Simulation summary

Ge2As2Te5 in No. 156 by rVV10 -> heat of formation -0.04 eV/atom
LiLaHfTiO6 in F-43m by PBEsol -> average electron effective mass 0.60 m₀
LiPd4Au2Cd in Pmmm by PET-OMat-S (machine-learned potential) -> heat of formation -0.27 eV/atom
SnGeSi2O8 in Pm by PBE -> lattice parameter a 4.416 Å, cell length b 2.893 Å, unit cell dimension c 8.985 Å, calculated density 5.433 g/cm3, mean nearest-neighbor separation 1.856 Å, conventional unit cell angle β 90.15 degrees
T2-MgAl2C2 in P-3m1, +2.4% biaxial strain in the (0001) plane by HSE06@PBE -> theoretical band gap 2.39 eV
InCdHg4Sr2 in No. 166 by PBEsol -> lattice parameter a 5.222 Å, unit cell dimension c 25.75 Å, calculated density 9.872 g/cm3, mean nearest-neighbor separation 3.182 Å
MnSb2F12, atomically thin sheet, +1.5% uniaxial strain in its plane, at right angles to a shortest lattice vector, other dimensions held by r²SCAN+rVV10 -> largest atomic spin magnetic moment 4.260 μB
Pb3S2Se in No. 164 by B3LYP -> theoretical minimum direct band gap 1.535 eV
InY2N3 in No. 71 by PET-OMAD-S (machine-learned potential) -> heat of formation -1.19 eV/atom
Al2BaTe4 in No. 97 by GW (G0W0@PBE) -> theoretical minimum direct band gap 2.661 eV
Zn3CdMg2O6 in No. 8, -0.5% biaxial strain in the (001) plane by PBEsol -> E_strained − E_unstrained 0.272 meV per atom, mean biaxial stress (tension positive) -0.490 GPa
YSi2TaO8 in I-4m2, -2% uniaxial strain along [100] by PBE -> unit cell dimension c 6.021 Å, calculated density 5.640 g/cm3, mean nearest-neighbor separation 1.721 Å, distance from tantalum to the closest atom in its first coordination shell 2.069 Å, d_max from Ta to its first coordination shell 2.203 Å, mean transverse normal strain 0.340 %
AlGaNAs in No. 160 by r²SCAN+rVV10 -> calculated density 4.613 g/cm3, mean nearest-neighbor separation 2.030 Å, lattice parameter a 3.027 Å, unit cell dimension c 25.26 Å, avg. 1NN shell distance (As site) 2.467 Å
Mo2TeS3 in No. 8 by LDA -> theoretical minimum direct band gap 1.258 eV
GeSi2N4 in No. 9, +1% biaxial strain in the (010) plane by GLLB-SC -> theoretical band gap 4.67 eV
Sn5Ge5Si6 in No. 8, +2.25% biaxial strain in the (001) plane, other dimensions held by WC -> theoretical band gap 0.00 eV
β-GaN, at 4.5 GPa by HSE06@PBE -> theoretical band gap 2.95 eV [measured: GaN (cubic, F-43m) at ambient pressure: band gap = 3.3 eV]
B20 CoGe in P213, at 4 GPa by HSE06 -> theoretical band gap 0.00 eV [measured: CoGe (P213) at ambient pressure: band gap = 0 eV (metallic, no gap)]
Al2NiNb in No. 119 by MACE-MPA-0 (machine-learned potential) -> heat of formation -0.30 eV/atom
MgCd2S3 in No. 156, +3.6% biaxial strain in the (0001) plane, other dimensions held by HSE06@PBE -> theoretical minimum direct band gap 2.354 eV
α-LiBO2, at 6 GPa by PBEsol -> softest optical mode frequency at q = 0 (negative if unstable) 143.9 cm-1, average electronic part of the relative permittivity 2.918, isotropically averaged refractive index n(λ → ∞) 1.708
LuYCl6, atomically thin sheet, +0.75% biaxial strain in its plane by PBEsol -> E_strained − E_unstrained 0.438 meV per atom, avg. in-plane σ_2D (tension > 0) 0.190 N/m
CdTe in P63mc by PBE -> theoretical minimum direct band gap 0.751 eV [measured: CdTe (F-43m): band gap = 1.5 eV (bulk)]
Ga3Al2As4Bi in No. 160 by PET-OMat-S (machine-learned potential) -> softest optical mode frequency at q = 0 (negative if unstable) 29.08 cm-1